Calculated properties

MoNi4 (R-3m) (in the unit cell of MoPd4) was studied in PBEsol, where its total magnetic moment per atom equals 0.4 μ_B/atom.

Within PBEsol, Au3Mn5 (P4/mmm) (remark: not the ground state) is found to have an elastic stiffness coefficient c13 of 128.5 GPa, an elastic stiffness coefficient c33 of 159.3 GPa, an elastic stiffness coefficient c44 of 98.49 GPa, a highest spin magnetic moment among all atomic sites of 3.833 Bohr magnetons, a Poisson's ratio (Voigt–Reuss–Hill average) of 0.326 and a vL (polycrystal) of 4.175 km/s.

C6H2F4O2 (P21/c) was studied in rVV10, where its volume equals 10 Å³ per atom.

Fe9LuY2 (R-3m) was studied in SevenNet-l3i5 (machine-learned potential), where its heat of formation equals -0.1 eV/atom.

Pd12W (Im-3) was studied in HSE06, where its heat of formation equals -0.1 eV/atom.

CoP2U (I4/mmm) was studied in LDA (remark: doubtful), where its heat of formation equals -0.9 eV/atom.

Co4Nb5W (P4/mmm) was studied in HSE06, where its softest optical mode frequency at q = 0 (negative if unstable) equals 32.80 1/cm.

Within SCAN+rVV10, HfRuTa6 (I4/mmm) is found to have a near-Fermi-level density of states (DOS, window half-width ≈ 0.2 eV) of 0.932 states/eV per atom.

Within MACE-MPA-0 (machine-learned potential), GaSe4Zr2 (P2/m) is found to have a softest optical mode frequency at q = 0 (negative if unstable) of -40.25 1/cm.

Fe3Pd3Pt2 (P-4m2) (+4.5% equibiaxial strain in (001)) was studied in PBEsol, where its a-axis lattice constant equals 3.963 Å, its unit-cell parameter c equals 7.176 Å, its mass density equals 12.92 g/cm³, its mean distance to the closest neighbouring atom equals 2.657 Å, its shortest Pd–X distance (X in the first shell) equals 2.641 Å and its distance from palladium to the furthest atom in its first coordination sphere equals 2.802 Å.

Within r2SCAN, BCuTi (P-3m1) (-1.5% equibiaxial strain in (0001)) (remark: doubtful: the average over energy may be far from the value at the Fermi level itself, and can even change the other way) is found to have a near-Fermi-level density of states (DOS, window half-width ≈ 0.2 eV) of 0.486 states/eV per atom.

Cu2FeMgN (P4/mmm) was studied in r2SCAN, where its mass density equals 6.093 g/cm³, its mean distance to the closest neighbouring atom equals 2.101 Å, its a-axis lattice constant equals 4.008 Å, its unit-cell parameter c equals 3.753 Å and its average nearest-neighbor distance at the 2-coordinate Fe site equals 1.877 Å.

Within PBEsol, gadolinium(III) hydride (GdH3) (P63/mmc) (+1% equibiaxial strain in (0001)) is found to have a perpendicular strain ε⊥ along the (0001) normal of -0.212 %.

perfluoromethane (CF4) (Cmc21) was studied in r2SCAN+D3(BJ), where its calculated band gap equals 10.4 eV.

Within MACE-MPA-0 (machine-learned potential), F6MnSr (P312) is found to have a volume of 16 Å³ per atom.

Within rev-vdW-DF2, magnesium scandium sulfide (MgSc2S4) (R-3m) (in the unit cell of MgAl2S4) (remark: doubtful) is found to have an electron effective mass m* of 4.21 m_0.

Within HSE06, Cd5HgO6 (C2/m) (+0.8% equibiaxial strain in (001)) (remark: doubtful) is found to have a calculated band gap of 0.2 eV.

Within r2SCAN+rVV10, zirconium(IV) silicate (ZrSiO4) (Cmmm) is found to have a calculated min. direct gap of 1.919 eV.

Within HSE06, LaOSe2Te (P4/nmm) (+1.5% equibiaxial strain in (001)) is found to have a near-Fermi-level density of states (DOS, window half-width ≈ 0.2 eV) of 0.135 states/eV per atom.

Within HSE06, CsRbNiC2 (P-6m2) (remark: doubtful) is found to have a harmonic average of the effective mass of holes over crystal directions of 0.582 m_0.

lithium trichlorostannate (LiSnCl3) (Pm) was studied in PBEsol, where its volume equals 27 Å³ per atom.

CuNbNi (Pma2) was studied in HSE06, where its near-Fermi-level density of states (DOS, window half-width ≈ 0.4 eV) equals 0.964 states/eV per atom.

CO2 (P42/mnm) was studied in r2SCAN+rVV10, where its volume equals 13 Å³ per atom. Experimentally, CO2 (Pa-3) has a volume of 14.82 Å³/atom (150 K, diffraction).

C17H22B10 (P-1) (at 1.5 GPa) was studied in r2SCAN+D3(BJ) (remark: without LO-TO splitting), where its highest optical phonon frequency at Γ equals 3244 1/cm.